Pt₅AlSb (P4/mmm, #123) by DFT-HSE06 -> theoretical band-gap energy 0.00 eV
gallium oxide (Pbcn, #60) by GW (G0W0 from r2SCAN) -> theoretical band-gap energy 4.82 eV; vs experiment: Ga2O3 (C2/m): band gap 4.9 eV (direct)
RbMgH3 (R-3m) by DFT-HSE06 -> theoretical band-gap energy 3.83 eV
Y₂GeSe (I4₁/amd, #141) by DFT-HSE06 -> theoretical band-gap energy 0.00 eV
Pu₂AsON (P3m1, #156) by DFT-HSE06 -> theoretical band-gap energy 0.00 eV
Sr2ScO3F (P4/nmm) by DFT-r2SCAN -> theoretical band-gap energy 4.29 eV; vs experiment: Sr2ScO3F (K2MgF4-type layered perovskite, I4/mmm): band gap 5.38 eV (powder, diffuse reflectance spectroscopy)
Zr2FeIr3Si4 (P-4m2) by DFT-r2SCAN -> theoretical band-gap energy 0.00 eV
Ba₂Fe₂AlF₁₁ (P3₂, #145) by DFT-HSE06 -> theoretical band-gap energy 4.00 eV